r²SCAN+D4 predicts that CH₃BF₂ (space group P2₁/m) has a volume of 10 A^3/atom.
r²SCAN+D4 predicts that SbCl₃F₂ (space group I4̄) has a D_calc of 3.01 g/cc and a decomposition energy (negative if stable) of -5 meV per atom.
r²SCAN gives NaCoF4 (space group P21/c) a total magnetic moment per atom of 0.0 Bohr magnetons per atom.
r²SCAN predicts that LaI₃ (space group P6̄2m) has a volume of 63 A^3/atom.
HSE predicts that PbSb2O6-type SrSb₂O₆ has a theoretical E_g^dir of 5.14 eV, a D_calc of 5.43 g/cc and a decomposition energy (negative if stable) of -127 meV per atom.
When K2NaAlF6 (Fm-3m) is measured, the volume is 13.36 Å³/atom (diffraction). r²SCAN gives K2NaAlF6 (space group Fm-3m) a volume of 13 A^3/atom.
r²SCAN predicts that AlBO3 (space group P6322) has a total magnetic moment per atom of 0.0 Bohr magnetons per atom.
Experiment gives TlCl (Pm-3m) a volume of 29.68 Å³/atom (diffraction). the RPA on the volume (on PBEsol's orbitals) gives TlCl (space group P6₃/mmc) a volume in the random-phase approximation of 32.67 A^3/atom.
r²SCAN+U predicts that Ni₄Mn₅F₁₈ (space group P321) has a D_calc of 4.35 g/cc and a decomposition energy (negative if stable) of 15 meV per atom.
GGA-PBE gives Np₂AsTe (space group P4/mmm) a maximum on-site magnetic moment of 3.83 Bohr magnetons, a magnetisation μ_0M of 0.90 T, an abs((N_↑ − N_↓)/(N_↑ + N_↓)) at E_F of 91 % and a lowest energy among non-FM spin configurations, referenced to FM of 37 meV per magnetic atom.
HSE predicts that Zn₄AlP (space group F4̄3m) has a volume of 56 A^3/atom.
r²SCAN gives Sc3SiC4 (space group Immm) a shear modulus of 145 GPa and a Young's modulus of 346 GPa.
r²SCAN predicts that Tm₆PtSi₂ (space group P6̄2m) (remark: 4f moments left out) has a total magnetic moment per atom of 0.3 Bohr magnetons per atom.
r²SCAN gives K₃RuO₄ (space group I4̄2m) a total magnetic moment per atom of 0.0 Bohr magnetons per atom.
PBE against the same structure gives Cs2CrO4 (space group C2/m) (compare: structure) a PBE energy relative to the lower-energy structure reported in the trial of 22 meV per atom.
r²SCAN+U+rVV10 gives Tl₃CrBrCl₄ (space group P4/mbm) a volume of 29 A^3/atom.